Simulation summary

Crystal	Symmetry	Case	Method	K<sub>0</sub> [GPa]	observed
cubic europium(II) fluoride	-	-	HSEsol	78	bulk modulus = 64.4 GPa (fluorite, 300 K, adiabatic, ultrasonic pulse)
PdCrO<sub>2</sub> delafossite	-	-	vdW-DF-cx, Reuss's bound, as under hydrostatic pressure	161	-
wurtzite indium nitride	-	-	BEEF-vdW	115	bulk modulus = 126 GPa (wurtzite)
dwornikite (NiSO<sub>4</sub>·H<sub>2</sub>O)	-	-	AM05, Reuss's bound, as under hydrostatic pressure	60	bulk modulus = 60 GPa (monoclinic kieserite type (alpha), high-pressure crystallography)
K2Zn(CN)4	Fd-3m	-	PBE	16	-
cubic scandium oxide	-	-	optB88-vdW	174	bulk modulus = 189 GPa (powder, equation of state)
dicalcium cuprate	Immm	-	rev-vdW-DF2, Reuss's bound, as under hydrostatic pressure	114	-
perovskite KMgF3	Pm-3m	-	BLYP	65	bulk modulus = 75.1 GPa (adiabatic)
zinc blende cadmium telluride	F-43m	-	OFR2	42	bulk modulus = 42.5 GPa (zincblende, ultrasonic)
rock-salt AgCl	Fm-3m	-	vdW-DF2	38	bulk modulus = 44.5 GPa (single crystal, 260 K, from single-crystal elastic constants)
rock salt lead selenide	Fm-3m	structure relaxed with r2SCAN+rVV10	RPA	56	bulk modulus = 54 GPa (clausthalite)
AlB2-type chromium diboride	P6/mmm	-	vdW-DF-cx	265	bulk modulus = 230 GPa (powder, high-pressure X-ray diffraction)
diopside (calcium magnesium metasilicate)	-	-	PBE, Reuss's bound, as under hydrostatic pressure	93	bulk modulus = 116.4 GPa (diopside, 298 K, adiabatic)
stibnite antimony trisulfide	-	-	PBE+D3, Reuss's bound, as under hydrostatic pressure	31	bulk modulus = 26.9 GPa
α-zirconium tungstate	-	-	revTPSS	94	bulk modulus = 72.5 GPa (cubic)
trigonal magnesium bismuthide	-	-	revPBE	34	bulk modulus = 37 GPa (trigonal CaAl2Si2-type, 300 K, equation of state fit to powder XRD)
Li2O	Fm-3m	-	vdW-DF-cx	77	bulk modulus = 82 GPa (300 K, from elastic constants by inelastic neutron scattering)
europium hexaboride	Pm-3m	-	B3LYP	150	bulk modulus = 141 GPa
rock-salt ZrC	Fm-3m	-	r²SCAN+D4	233	bulk modulus = 220 GPa (single crystal, 298 K)
cubic CsPbCl3	Pm-3m	-	rev-vdW-DF2	24	bulk modulus = 20.5 GPa (cubic perovskite, single crystal, 323 K, adiabatic, Hill average from single-crystal elastic constants, ultrasonic pulse)
potassium magnesium carbonate	R-3m	-	BEEF-vdW	52	bulk modulus = 57 GPa (single crystal, synchrotron single-crystal XRD in a diamond-anvil cell)
rhodium triantimonide	Im-3	-	PBE0	105	bulk modulus = 95 GPa (skutterudite)
α-MoSi2	I4/mmm	-	r²SCAN+rVV10	223	bulk modulus = 191.8 GPa (tetragonal, about 95% dense, 5.991 g/cc)
half-Heusler ErPdSb	-	-	PBE	91	-